First-principles data

Formula & Symmetry & Case & lab value & Theory & Volume [A^3/atom] \\
\hline
CsK2RbAu2P2 & Pm & -2% biaxial strain in the (001) plane & - & PET-MAD-S 1.6 (machine-learned potential) & 30.3 \\
YAu2In & I4/mmm & - & YAu2In (Fm-3m): volume = 20.47 Å³/atom (diffraction) & DFT-r2SCAN & 21.0 \\
monoclinic ordered SnS₀.₅Se₁.₅ & C2/m & - & - & rVV10 & 26.3 \\
tetragonal Rb₂Ba₂BiSb & P4̄m2 & - & - & DFT-HSE06 & 50.5 \\
rhombohedral Mg₆ZnS₂Se₅ & R3m & - & - & DFT-HSE06 & 24.8 \\
Zr2N2Se & P-3m1 & - & - & DFT-PBEsol & 15.0 \\
monoclinic Sr₃Zn₂P₄ & C2/m & - & - & DFT-PBEsol & 22.1 \\
orthorhombic ordered Mg₀.₇₅Cd₀.₂₅O & Pmmm & - & - & vdW-DF2 & 11.1 \\
monoclinic BaHBrCl & Pm & 4 GPa & - & DFT (LDA) & 22.5 \\
K2AsF5 & I4mm & - & - & DFT (LDA) & 15.3 \\
Ge2As2Te5 & P-3m1 & -2.25% uniaxial strain along [11-20] & - & DFT (LDA) & 26.2 \\
orthorhombic K₃HF₂ & Immm & - & - & r²SCAN+D3(BJ)-ATM & 19.4 \\
tetragonal CaLa₂Zn & P4/mmm & - & - & rVV10+U & 33.1 \\
hexagonal SrAg₅ & P6/mmm & - & volume = 21.47 Å³/atom (diffraction) & DFT (LDA) & 20.0 \\
tetragonal Nb₆WPt & I4/mmm & - & - & MACE-MPA-0 (machine-learned potential) & 17.5 \\
3R-ScCuO₂ & - & under uniaxial strain of -1.6% in the [11̄00] direction & unstrained ScCuO2 (R-3m): volume = 12.75 Å³/atom (diffraction) & SevenNet-0 (machine-learned potential) & 12.9 \\
monoclinic NiWS₄ & P2/c & - & - & DFT-PBEsol & 15.8 \\
orthorhombic PtTe & Cmcm & - & PtTe (P63/mmc): volume = 19.93 Å³/atom (diffraction) & BEEF-vdW & 23.3 \\
orthorhombic MgNiAl₂ & Cmcm & - & - & N12 & 15.2 \\
rock-salt PbSe & Fm-3m & - & volume = 28.45 Å³/atom (120 K, diffraction) & DFT (LDA) & 27.7 \\
tetragonal Ba₄SbTe₂Br & I4/mmm & - & - & MS1 & 43.8 \\
Mn5Si & Cmmm & at 2 GPa & - & PET-OMat-S (machine-learned potential) & 10.9 \\
cubic cadmium monoxide & Fm3̄m & under uniaxial strain of -1.6% in the [001] direction & unstrained CdO (Fm-3m): volume = 12.94 Å³/atom (diffraction) & DFT-r2SCAN & 13.0 \\
tetragonal Ti₂Co & I4/mmm & 2 GPa & Ti2Co (Fd-3m) at ambient pressure: volume = 12.70 Å³/atom (diffraction) & PET-OMat-S (machine-learned potential) & 14.1 \\
rhombohedral ordered Sn₀.₄Ge₀.₆S₀.₄Se₀.₆ & R3m & under uniaxial strain of -2.25% in the [0001] direction & - & r²SCAN+rVV10 & 23.3 \\
cubic Ta₂TiIr & Fm3̄m & - & - & r²SCAN+SOC & 16.2 \\
cubic Nb₂MoPt & Fm3̄m & - & - & LAK & 17.5 \\
monoclinic Ca₄Pd₄ZnAg & C2/m & - & - & DFT-r2SCAN & 21.5 \\
cubic LuCu₄In & F4̄3m & (001) biaxial strain, ε = +1.2% & - & OFR2 & 14.9 \\
hexagonal Nb₃AlC₂ & P6₃/mmc & - & - & DFT-PBEsol & 13.2 \\
β-krypton(II) fluoride & - & - & - & vdW-DF3-opt2 & 19.8 \\
rhombohedral FrRb₂Ag₃As₂ & R3̄m & - & - & LAK & 32.9 \\